1. Zr4CuSe4S4 in F-43m, (001) surface, 5.2 Å film: HSE06 (remark: doubtful) workfunction 3.99 eV
2. Mg2GaGe in P2_1/m, No. 11, (010) surface plane, 4.0 Å film: SOGGA workfunction 3.94 eV
3. Pd2ZnIn in Fm-3m, No. 225, (110) surface plane, 8.9 Å film: HSE06 workfunction 4.66 eV
4. AgSn2As3 in Cc, No. 9, (010) surface plane, 6.4 Å film: r2SCAN (remark: doubtful) workfunction 4.80 eV
5. AuCu2 in I4/mmm, No. 139, (110) surface plane, 6.5 Å film: r2SCAN workfunction 4.88 eV
6. LaRuGe3 in I4mm, No. 107, (100) surface plane, 8.8 Å film: HSE03+SOC workfunction 4.06 eV
7. HfTi2N in Cmmm, (100) surface, 4.6 Å film: HSE06 workfunction 4.34 eV
8. TiCo3 in R-3m, No. 166, (0001) surface plane, 18.4 Å film: PBEsol workfunction 4.86 eV
9. 1T-palladium diselenide, two-dimensional crystal, 4 layers: rVV10 workfunction 5.39 eV; vs lab value: PdSe2 (puckered pentagonal layered, Pbca): work function = 4.88 eV (film, 20 layers, Kelvin probe force microscopy)
10. YSc8 in I4/mmm, No. 139, (110) surface plane, 13.8 Å film: WC workfunction 2.24 eV
11. nickel disilicide, (311) surface slab, about 15 Å thick, with Al for the outermost Si: BEEF-vdW workfunction 4.93 eV
12. Ti2Te in I4/mmm, No. 139, (001) surface plane, 13.1 Å film: PBEsol workfunction 4.01 eV
13. MgScZr2 in Pmm2, (110) surface, 7.7 Å film: HISS workfunction 4.00 eV
14. ordered Hf0.6Ti0.4Se1.6Te0.4, Sb at the Se position (site 1 of 8) in a sheet, 1 in 16: r2SCAN workfunction 5.45 eV
15. MgPtCuIn in F-43m, No. 216, (110) surface plane, 4.5 Å film: r2SCAN+SOC workfunction 3.80 eV
16. Pt4Ag, (101) surface slab, about 10 Å thick ({531} on the underlying cubic axes), with Ni for the outermost Pt: HISS (remark: doubtful) workfunction 4.51 eV